Computed values

BiAlPAs (Cm)
functional: DFT (r2SCAN)
calculated density: 5.202 g/cm^3
average nearest-neighbour interatomic distance: 2.474 Å
a-axis length: 13.36 Å
cell length b: 4.013 Å
cell parameter along the c axis: 8.502 Å
conventional-cell β: 106.7 °

MnRh2WO8 (Cmmm), -3.6% biaxial strain in the (100) plane
functional: DFT (r2SCAN)
V/N: 10 Å³ per atom

SnZrSr2O6 (P2_1/c)
functional: DFT (r2SCAN)
electron band mass: 0.57 mₑ

Ba2Sc2O5 (P4/mmm), at 6 GPa
functional: DFT (PBEsol)
V/N: 15 Å³ per atom

Zn2Cu2Co2ZrHf (P-4m2)
functional: DFT (r2SCAN)
remark: doubtful: it includes the strain energy of another functional's geometry
formation energy from the elements: -0.2 eV per atom

PdSiS (Pca2_1)
functional: PET-OMat-S (machine-learned potential)
formation energy from the elements: -0.5 eV per atom

C8H6Se2 (P21/c)
functional: rVV10
remark: without LO-TO splitting
highest Γ-point phonon frequency: 3151 cm⁻¹

Ga2Ni4FeMn (P4/mmm), +3% [001] uniaxial strain, lateral dimensions fixed
functional: DFT (PBEsol)
net magnetization: 0.9 μ_B/atom

Ge2SnS3 (P-3m1)
functional: WC
formation energy from the elements: -0.3 eV per atom

CoNb (Pmma)
functional: MS-PBEl
remark: doubtful: it includes the strain energy of another functional's geometry
formation energy from the elements: -0.1 eV per atom

C22H10Cl4N2 (P-1), at p = 2 GPa
functional: r2SCAN+D3(BJ)
electron band mass: 1.50 mₑ

Hg3MnSe4 (P-43m)
functional: MACE-MPA-0 (machine-learned potential)
remark: without LO-TO splitting
highest Γ-point phonon frequency: 189 cm⁻¹

Cu5Ge (R32)
functional: PET-OMat-S (machine-learned potential)
V/N: 12 Å³ per atom

Sb9Se4S2 (P-1)
functional: PET-OMAD-S (machine-learned potential)
remark: without LO-TO splitting
highest Γ-point phonon frequency: 207 cm⁻¹

RhMn3Ag2 (Amm2)
functional: PBEsol+DMFT
remark: not the ground state
maximum long-time d-shell magnetic moment in the paramagnetic phase: 3.865 μ_B
largest unscreened (instantaneous) d-shell local moment: 3.959 μ_B

Sr2HfTiO6 (I4/m)
functional: hybrid DFT (HSE06)
remark: doubtful
hole eff. mass (directional harmonic avg.): 1.630 mₑ

ZnCuNiY (R3m)
functional: DFT (r2SCAN)
a-axis length: 4.160 Å
cell parameter along the c axis: 13.52 Å
calculated density: 6.798 g/cm^3
average nearest-neighbour interatomic distance: 2.520 Å
shortest Ni–neighbor distance in the first coordination shell: 2.431 Å
maximum distance from Ni to its first-shell neighbors: 2.981 Å

Cu6Co3TiZr2 (Fmmm)
functional: hybrid DFT (HSE06)
V/N: 13 Å³ per atom

ordered Ge0.8Si0.2C (Cm)
functional: MACE-MPA-0 (machine-learned potential)
lowest optical phonon frequency at Γ (imaginary shown as negative): 102.5 cm⁻¹

SnSSe (P6_3mc), +1% isotropic strain within the (0001) plane
functional: rev-vdW-DF2
calculated direct gap E_g,dir: 0.830 eV

MoPt2-type VPt2 (Immm)
functional: hybrid DFT (HSE06)
calculated E_g: 0.0 eV

CaZnSiGeN4 (I-4), -1% biaxial strain in the (001) plane
functional: TASK
calculated direct gap E_g,dir: 3.856 eV

Mg2GeSn3O6 (Cm), cell parameters taken from Mg2CdSn3O6
functional: revTPSS
calculated E_g: 1.1 eV

PdPtCoCu (Pmmm)
functional: EAM (force field)
remark: without LO-TO splitting
highest Γ-point phonon frequency: 253 cm⁻¹

BiAsSe3 (R3m)
functional: rVV10
remark: doubtful: the gap is so narrow that the bands may be inverted
hole eff. mass (directional harmonic avg.): 0.267 mₑ

CoSCl (C2/m)
functional: rev-vdW-DF2
V/N: 17 Å³ per atom

PdNiSn4 (P4/mmm), +1.5% uniaxial strain along [001]
functional: SevenNet-l3i5 (machine-learned potential)
V/N: 22 Å³ per atom

TaAs (I4_1md)
functional: hybrid DFT (HSE06)
V/N: 17 Å³ per atom

A15 Nb3Si (Pm-3n), +2.4% uniaxial strain along [001]
functional: sX-LDA
calculated E_g: 0.0 eV
observed: unstrained Nb3Si (Pm-3n): band gap 0 eV (a metal, no gap)

MgScInSiO6 (R3)
functional: AM05
remark: doubtful
hole eff. mass (directional harmonic avg.): 2.837 mₑ

Sn2FeCa (Cmcm)
functional: mBEEF
remark: doubtful: it includes the strain energy of another functional's geometry
formation energy from the elements: -0.2 eV per atom

CaLaY2Te4 (P2/m), +0.8% uniaxial strain along [001]
functional: BEEF-vdW
mean density of states in a window of roughly ±0.2 eV centred on E_F: 0.605 states/eV per atom
E_strain: 0.299 meV per atom
uniaxial stress σ (positive in tension): 0.322 GPa